| crystal | symmetry | system | theory | average volume per atom [Å3/atom] | experiment |
|---|---|---|---|---|---|
| WIn2O6 | P321 | - | DFT (r2SCAN) | 12.3 | - |
| CsCuHfS3 | Cmcm | - | DFT (r2SCAN) | 23.8 | - |
| Sr4GeP4 | P-43n | - | DFT (r2SCAN) | 27.4 | - |
| Co2Re2YBa2Si4 | I-4m2 | - | DFT (r2SCAN) | 22.8 | - |
| YLi2SiN3 | P-1 | - | DFT (r2SCAN) | 11.5 | - |
| Mg3WN4 | Pmc21 | - | r2SCAN+rVV10 | 12.8 | - |
| Au2Ta | P4/nmm | - | DFT (r2SCAN) | 17.6 | - |
| ScAl2 | Cmmm | no spin | DFT (r2SCAN) | 18.0 | - |
| Ag2RaGeS4 | I-42m | - | hybrid DFT (HSE06) | 24.6 | - |
| Cu3Sb2Te3 | Pmmn | - | DFT (r2SCAN) | 27.4 | - |
| La2GaO2Cl | Cmcm | - | r2SCAN+rVV10 | 20.3 | - |
| Sn3In2Mg3As8 | P-42m | - | r2SCAN+rVV10 | 27.6 | - |
| Pd5CuLa2S8 | Pmmm | - | DFT (PBEsol) | 18.6 | - |
| CsSi17P3 | Pmmn | - | r2SCAN+rVV10 | 21.5 | - |
| Co12HgSi16O41Cl8 | Cm | - | r2SCAN+U+rVV10 | 13.3 | - |
| Fe2As | Amm2 | - | DFT (r2SCAN) | 13.3 | Fe2As (P4/nmm): volume = 13.10 Å³/atom (diffraction) |
| Bi2TeO6 | P212121 | - | hybrid DFT (HSE06) | 14.9 | - |
| CuZn2AlS4 | P-42m | - | hybrid DFT (HSE06) | 19.3 | - |
| MnYSi | P4/nmm | - | SCAN | 19.1 | - |
| V8Al6NiMgO32 | P1 | - | r2SCAN+rVV10 | 11.8 | - |
| W12Y11SbO48 | Cm | - | hybrid DFT (HSE06) | 13.0 | - |
| B15C24N13 | P-6 | - | DFT (r2SCAN) | 9.4 | - |
| Al28SiC20 | R-3 | - | DFT (r2SCAN) | 11.8 | - |
| BaCuTeF | P21/m | - | DFT (r2SCAN) | 23.0 | - |